formula & symmetry & system & functional & remark & result & lab value \\
\hline
Mo2SnSe6 & Cm & neutral Mo interstitial, 27-atom cell & DFT (LDA) & doubtful: the average over energy may be far from the value at the Fermi level itself, and can even change the other way & density of states within about 0.4 eV of the Fermi level 0.226 states/eV per atom & - \\
Al1 Cu1 Pd1 Rh1 & F-43m & neutral Cu antisite on the Rh site, 32-atom cell & TPSS & - & density of states within about 0.4 eV of the Fermi level 0.277 states/eV per atom & - \\
Y6Al2C & Fm-3m & (111) surface, 5.5 Å film & PET-OMat-S (machine-learned potential) & - & surface energy 0.80 J/m2 & - \\
Ga2 N1 Ta4 & Pbam & neutral Ga vacancy, 28-atom cell & DFT-HSE06 & - & density of states within about 0.4 eV of the Fermi level 0.328 states/eV per atom & - \\
Cr (elemental chromium) & Im-3m & substitutional Co, 12.5% Co & DFT (LDA) & - & density of states within about 0.4 eV of the Fermi level 0.946 states/eV per atom; spin polarisation near the Fermi level 8.70 %; net spin moment of the cell 2.325 μB; largest spin moment on one atom 0.996 μB & - \\
Ba1 Ca1 Cu2 Si2 & P-3m1 & Sb on the Si site, 1 in 8 & DFT-r2SCAN & - & lattice constant a 4.139 Å; lattice constant c 9.337 Å; mean distance from the doped site to its 3 nearest neighbours 2.543 Å; change in volume per atom 2.433 % & - \\
Ag1 Mg2 Pt9 & P4/mmm & Sn on the Mg site, 1 in 8 & r²SCAN+SOC & - & density of states within about 0.4 eV of the Fermi level 0.740 states/eV per atom & - \\
wurtzite boron monophosphide(10-10) surface & - & 11.0 Å film & DFT-PBEsol & - & surface energy 1.67 J/m2 & - \\
Ag2 Pd5 Zr1 & I4/mmm & - & PET-MAD-S 1.6 (machine-learned potential) & - & elastic constant C44 71.62 GPa; Poisson's ratio (Hill average) 0.324; longitudinal speed of sound in a polycrystal 4.290 km/s; transverse speed of sound in a polycrystal 2.190 km/s; elastic Debye temperature 288.9 K & - \\
AgNbSe3 & Cmcm & (100) surface, 5.2 Å film & r²SCAN+SOC & - & work function 5.48 eV & - \\
Cu4 In1 La2 Zn3 & P-4m2 & - & BEEF-vdW & - & density of states within about 0.4 eV of the Fermi level 0.690 states/eV per atom & - \\
Cd1 Pb2 Sn1 Te4 & R3m & - & MACE-MPA-0 (machine-learned potential) & - & volume 33.0 Å³/atom & - \\
Ba1 Ga4 Pd3 & P4/mmm & neutral Ba vacancy, 32-atom cell, from the pure elements & DFT-r2SCAN & - & formation energy 3.70 eV & - \\
TiNiSb & F-43m & - & DFT-r2SCAN & - & density of states within about 0.4 eV of the Fermi level 1.142 states/eV per atom & - \\
ordered CdSe0.5Te0.5 & Cm & Zn on the Cd site (site 3 of 4), 1 in 16 & HSE12s & - & calculated widest gap near the Fermi level 1.402 eV; calculated gap between filled and empty levels 1.402 eV & - \\
Ga7P2As5 & Cm & neutral As-on-P antisite (site 2 of 2), 28-atom cell, from the pure elements & DFT-PBEsol & - & formation energy 0.17 eV & - \\
FeN2 & Pnnm & (010) surface, 9.1 Å film & DFT (LDA) & - & density of states within about 0.2 eV of the Fermi level 0.685 states/eV per atom; spin polarisation near the Fermi level -7.39 %; largest spin moment on one atom 0.831 μB & - \\
Mg1 Nb2 O8 Zr1 & P2 & vanadium on the Zr site, 1 in 4 & Hartree-Fock & - & net spin moment of the cell 1 μB; largest spin moment on one atom 0.915 μB & - \\
pyrite-type SiN2 & - & Cd on the Si site, 25% Cd & DFT (LDA) & - & calculated widest gap near the Fermi level 3.354 eV; calculated gap between filled and empty levels 0.000 eV & - \\
Li2CO3 & P63/mmc & - & SevenNet-l3i5+D3(BJ) (machine-learned potential) & - & volume 9.5 Å³/atom & Li2CO3 (C2/c): volume = 9.73 Å³/atom (diffraction) \\
Pd2Ag5 & C2/c & - & DFT-PBEsol & - & lowest optical phonon at the zone centre (negative if imaginary) 73.99 cm⁻¹ & - \\
Al3 Cu4 & R3m & - & DFT-PBEsol & - & calculated band gap 0.00 eV & Al3 Cu4 (monoclinic): band gap = 0 eV (metallic, no gap) \\
In1 Np2 Rh2(100) surface & P4/mbm & 11.2 Å film & MACE-MPA-0 (machine-learned potential) & - & surface energy 1.31 J/m2 & - \\
Hf3 Si2 & P4/mbm & Mo on the Si site, 1 in 12 & DFT-HSE06 & - & density of states within about 0.4 eV of the Fermi level 0.470 states/eV per atom & - \\